Relaxed structures from a DFT study of Ta on W's site in WO3 (P21/c)

They can include metastable forms and reference structures, such as a clean host or a free molecule. Learned potentials proposed many of the starting structures, and made any amorphous part.

A periodic cell (48 O, 1 Ta and 15 W atoms, charge +3), relaxed in DD-RSH-CAM with forces of up to 0.28 eV/Å left:
64
Lattice="0 -10.3897 0 10.5708 0 0.0118 5.0934 -5.1948 7.7434" pbc="T T T"
O 1.3 -8.902 0.003
O 3.715 -6.83 0.024
O 6.746 -3.481 0.027
O 3.948 -1.473 0.035
O 9.38 -6.766 0.074
O 9.202 -1.43 0.077
O 0.429 -9.52 0.498
O 5.115 -5.096 1.488
W 6.425 -9.077 1.668
O 7.799 -5.283 1.722
W 6.528 -4.051 1.713
W 1.132 -3.837 1.677
O 2.431 -10.553 1.764
O 7.958 -10.409 1.843
O 5.145 -10.312 1.793
O 10.417 -5.088 1.812
O 5.386 -7.628 1.923
O 2.489 -5.324 1.887
O 10.645 -2.323 1.924
O 7.982 -7.87 2.078
O 2.684 -2.755 2.099
O 5.334 -2.53 2.085
W 3.898 -11.817 2.211
W 8.982 -11.826 2.236
O 10.662 -7.828 2.199
W 9.235 -6.638 2.207
W 3.882 -6.383 2.196
O 7.897 -2.765 2.395
Ta 12.1 -9.103 2.469
O 2.893 -7.944 2.53
O 6.329 -4.31 3.682
O 6.449 -9.233 3.81
O 11.695 -4.006 3.833
O 3.844 -11.506 3.904
O 9.343 -11.427 3.869
O 9.132 -6.303 3.892
O 4.121 -6.117 3.86
O 11.7 -9.644 4.141
W 6.448 -3.813 5.34
O 7.696 -12.977 5.406
W 6.521 -9.078 5.523
W 11.803 -3.864 5.547
O 5.066 -13.127 5.627
O 12.994 -7.758 5.583
O 10.324 -13.079 5.747
O 13.018 -12.951 5.678
O 5.015 -7.889 5.719
O 10.319 -7.892 5.705
O 7.7 -7.729 5.652
O 7.793 -10.399 5.835
O 13.093 -5.22 5.831
O 5.189 -10.478 5.937
W 11.733 -8.929 5.894
O 10.442 -5.273 5.947
O 5.234 -5.248 6.037
O 7.741 -5.094 6.015
W 9.169 -11.67 6.116
W 14.381 -11.597 6.123
W 9.044 -6.364 6.089
W 14.496 -6.434 6.103
O 13.094 -10.369 6.168
O 10.434 -10.457 6.305
O 11.726 -14.19 7.706
O 6.417 -8.958 7.719

A periodic cell (48 O, 1 Ta and 15 W atoms, charge +3, net moment 2 μB), relaxed in DD-RSH-CAM with forces of up to 0.50 eV/Å left:
64
Lattice="0 -10.3897 0 10.5708 0 0.0118 5.0934 -5.1948 7.7434" pbc="T T T"
O 3.77 -6.825 0.045
O 6.719 -3.465 0.032
O 3.99 -1.467 0.035
O 0.913 -8.761 0.077
O 9.446 -6.766 0.069
O 9.215 -1.46 0.063
O 10.578 -9.432 0.45
O 5.1 -5.056 1.527
O 2.363 -10.567 1.706
W 6.432 -9.064 1.668
O 7.789 -5.295 1.693
W 6.555 -4.049 1.712
W 1.144 -3.839 1.676
O 7.959 -10.429 1.823
O 5.119 -10.272 1.812
O 10.412 -5.087 1.84
O 5.448 -7.589 1.932
O 2.475 -5.357 1.889
O 10.647 -2.339 1.918
O 8.025 -7.886 2.034
O 2.694 -2.768 2.062
O 5.333 -2.503 2.13
W 3.904 -11.81 2.192
W 8.995 -11.826 2.228
W 9.27 -6.648 2.217
W 3.896 -6.37 2.192
O 10.693 -7.821 2.295
O 7.906 -2.77 2.394
Ta 12.154 -9.097 2.469
O 2.985 -7.995 2.483
O 6.386 -4.313 3.692
O 6.503 -9.234 3.801
O 11.735 -3.999 3.833
O 3.783 -11.478 3.881
O 9.353 -11.428 3.861
O 9.089 -6.301 3.894
O 4.102 -6.137 3.87
O 11.789 -9.651 4.147
W 6.445 -3.82 5.348
O 7.689 -12.977 5.47
W 6.573 -9.12 5.519
O 5.048 -13.132 5.563
O 12.998 -7.751 5.603
W 11.857 -3.905 5.552
O 10.33 -13.085 5.744
O 13.017 -12.94 5.706
O 5.031 -7.909 5.715
O 10.325 -7.887 5.681
O 7.706 -7.734 5.679
O 7.821 -10.409 5.833
O 13.104 -5.218 5.831
O 5.207 -10.489 5.89
W 11.724 -8.929 5.888
O 10.438 -5.266 5.915
O 5.238 -5.263 6.026
W 9.215 -11.71 6.125
W 14.385 -11.588 6.124
W 14.531 -6.492 6.091
W 9.035 -6.347 6.09
O 7.733 -5.092 6.055
O 13.115 -10.356 6.221
O 10.458 -10.456 6.283
O 11.711 -14.203 7.7
O 6.411 -8.993 7.715

A periodic cell (48 O and 16 W atoms), relaxed in DD-RSH-CAM with forces of up to 0.20 eV/Å left:
64
Lattice="0 -10.3897 0 10.5708 0 0.0118 5.0934 -5.1948 7.7434" pbc="T T T"
O 3.903 -6.685 0.032
O 9.276 -6.672 0.046
O 3.988 -1.476 0.04
O 9.186 -1.492 0.035
O 10.414 -10.258 1.723
W 1.267 -9.186 1.659
W 6.433 -9.04 1.674
O 5.13 -5.056 1.718
W 6.555 -3.991 1.664
W 1.15 -3.847 1.668
O 2.525 -10.46 1.775
O 5.122 -10.251 1.774
O 7.818 -5.266 1.788
O 10.41 -5.058 1.779
O 7.79 -10.437 1.877
O 2.512 -5.237 1.864
O 5.377 -7.604 1.992
O 10.667 -2.414 2
O 7.996 -7.884 2.086
O 10.683 -7.646 2.113
O 2.713 -2.688 2.08
O 5.401 -2.444 2.112
W 3.937 -11.785 2.203
W 9.077 -11.666 2.196
O 2.704 -7.883 2.151
W 9.225 -6.592 2.21
W 3.792 -6.47 2.194
O 7.992 -2.687 2.153
O 11.729 -9.326 3.847
O 6.458 -9.234 3.829
O 6.448 -4.128 3.847
O 11.745 -4.041 3.834
O 3.872 -11.48 3.902
O 9.239 -11.477 3.906
O 3.951 -6.284 3.902
O 9.164 -6.29 3.908
W 6.571 -9.095 5.545
W 11.729 -8.979 5.54
W 6.442 -3.783 5.537
O 7.686 -12.9 5.596
O 12.975 -7.704 5.6
W 11.856 -3.9 5.55
O 4.997 -13.098 5.654
O 10.301 -13.123 5.732
O 12.977 -12.899 5.662
O 5.016 -7.93 5.729
O 10.281 -7.901 5.66
O 7.692 -7.706 5.658
O 7.835 -10.355 5.865
O 13.121 -5.157 5.874
O 5.221 -10.482 5.954
O 10.509 -10.481 6.032
O 13.104 -10.322 5.974
O 5.222 -5.285 6.032
O 10.504 -5.284 5.961
O 7.817 -5.127 5.968
W 9.217 -11.708 6.071
W 14.388 -11.582 6.086
W 14.505 -6.51 6.076
W 9.099 -6.383 6.079
O 11.715 -14.117 7.705
O 6.439 -14.044 7.708
O 6.429 -8.921 7.698
O 11.723 -8.847 7.719
